Simulation summary

Q: What does PBEsol+DMFT give for trigonal C4Si2TiW (space group P3m1, no. 156) (P3m1 ordering, 30% unlike pairs)?
A: The largest lasting moment of a d shell in the paramagnet is 0.094 μB, the largest instantaneous moment of a d shell is 1.477 μB and the mass enhancement of the quasiparticles is 1.022.

Task: estimate the rVV10 result for Sn2SiSSe5 (space group P3m1).
Answer: lowest optical phonon at the zone centre (negative if imaginary) 19.17 cm⁻¹

Q: What does PET-MAD-S 1.6 (machine-learned potential) give for wurtzite PoZn ((0001)-plane biaxial strain: +3%, cell clamped out of plane)?
A: The energy relative to the unstrained cell is 16.94 meV/atom and the mean in-plane stress, positive in tension is 2.656 GPa.

Q: What does MS-PBEl give for BaNbS3 (space group Pm-3m)?
A: The volume is 23.4 Å³ per atom.

Task: estimate the r2SCAN+D3(BJ) result for monoclinic Pt2S2SeTe (space group P2_1/m, no. 11).
Answer: longest distance from Te to its first shell of neighbours 2.666 Å

Task: estimate the DFT-PBEsol result for tetragonal Co3Ni5 (space group I-4m2, no. 119).
Answer: density 9.386 g/cm³, mean distance to the nearest neighbour 2.429 Å, lattice constant a 3.476 Å, lattice constant c 13.77 Å and mean distance from the Co site to its 12 nearest neighbours 2.448 Å

Task: estimate the PET-OMat-S (machine-learned potential) result for orthorhombic Ca2CoO3 (space group Immm, no. 71).
Answer: bulk modulus 115 GPa

Task: estimate the vdW-DF3-opt1 result for TiNbSb (space group I4mm).
Answer: density of states within about 0.2 eV of the Fermi level 0.641 states/eV per atom and mean Fermi velocity 3.567 10⁵ m/s

Task: estimate the r2SCAN-L result for tetragonal CoTe (space group P4/nmm, no. 129).
Answer: density of states within about 0.2 eV of the Fermi level 1.026 states/eV per atom and mean Fermi velocity 2.753 10⁵ m/s

Task: estimate the rSCAN result for BaPb2Ag3O6 (space group C2/m).
Answer: density of states within about 0.4 eV of the Fermi level 0.241 states/eV per atom

Task: estimate the r2SCAN-L result for orthorhombic Au4HfScSi2 (space group Amm2, no. 38) (under biaxial strain of -2.4% in the (001) plane).
Answer: density of states within about 0.2 eV of the Fermi level 0.263 states/eV per atom

Task: estimate the DFT-PBEsol result for Sr3Mn2FeO9 (space group P3m1).
Answer: lattice constant a 5.372 Å, lattice constant c 6.572 Å, density 5.789 g/cm³ and mean distance to the nearest neighbour 2.049 Å

Task: estimate the rVV10 result for rhombohedral Sn2Te3 (space group R-3m, no. 166) ((0001)-plane biaxial strain: +3%, cell clamped out of plane).
Answer: density of states within about 0.2 eV of the Fermi level 0.569 states/eV per atom, energy relative to the unstrained cell 12.40 meV/atom and mean in-plane stress, positive in tension 1.749 GPa

Q: What does DFT-r2SCAN give for tetragonal BeCN2 (space group I-42d, no. 122) ((001)-plane biaxial strain: +1.5%, cell clamped out of plane)?
A: The hole mass (harmonic mean over directions) is 1.798 m_e, the energy relative to the unstrained cell is 1.810 meV/atom and the mean in-plane stress, positive in tension is 2.551 GPa.

Q: What does rev-vdW-DF2 give for 1T-PtSe2 (under biaxial strain of +1.5% in the (0001) plane)?
A: The density of states within about 0.2 eV of the Fermi level is 0.286 states/eV per atom, the mean Fermi velocity is 4.537 10⁵ m/s, the energy relative to the unstrained cell is 5.003 meV/atom and the mean in-plane stress, positive in tension is 2.587 GPa.

Task: estimate the DFT-r2SCAN result for tetragonal Fe4RhTi5 (space group P4/mmm, no. 123) (remark: doubtful).
Answer: density of states within about 0.2 eV of the Fermi level 0.570 states/eV per atom, spin polarisation near the Fermi level 4.73 %, shear modulus (Hill average) 70.25 GPa, Young's modulus (Hill average) 152.9 GPa, elastic constant C11 182.9 GPa and elastic constant C12 2.50 GPa

Task: estimate the DFT-r2SCAN result for Cd4Se2STe (space group Cm).
Answer: lattice constant a 16.15 Å, lattice constant b 4.375 Å, lattice constant c 7.559 Å, density 5.398 g/cm³ and mean distance to the nearest neighbour 2.629 Å

Q: What does DFT-HSE06 give for tetragonal SSeZr (space group P-4m2, no. 115)?
A: The calculated band gap is 0.76 eV.
Measurements on SSeZr (alloy, P-3m1) find a band gap of 1.32 eV (optical absorption).

Task: estimate the DFT-r2SCAN result for Cu2MnTiS4 (space group Fmm2) (remark: doubtful).
Answer: hole mass (harmonic mean over directions) 1.232 m_e

Q: What does DFT-HSE06 give for AgAlGeO4 (space group I-4)?
A: The calculated band gap is 2.34 eV.

Q: What does SevenNet-l3i5 (machine-learned potential) give for orthorhombic AgAu2Sb (space group Pmmm, no. 47) (remark: doubtful: it relaxed to a cell whose proportions differ from the given one's by over 8%)?
A: The elastic constant C11 is 92.36 GPa, the elastic constant C12 is 87.88 GPa, the elastic constant C13 is 49.40 GPa, the elastic constant C33 is 132.1 GPa and the elastic constant C44 is -0.30 GPa.

Task: estimate the DFT-HSE06 result for tetragonal PbTa3 (space group I-42m, no. 121).
Answer: volume 19.9 Å³ per atom

Task: estimate the HLE16 result for cubic Kr (space group Fm-3m, no. 225).
Answer: onset of strong absorption (10 per μm) 10.34 eV, reflectance at 589 nm 1.721 %, refractive index at 589 nm 1.302, extinction coefficient at 589 nm 0.000, refractive index at 193 nm 1.357 and extinction coefficient at 193 nm 0.000
In the lab, Kr (solid, Fm-3m) shows a refractive index of 1.346 (at 546.1 nm, solid at the triple point).

Task: estimate the DFT-PBEsol result for triclinic K2S7SeSn4 (space group P1, no. 1) ((010)-plane biaxial strain: +3%, cell clamped out of plane) (remark: doubtful).
Answer: hole mass (harmonic mean over directions) 2.587 m_e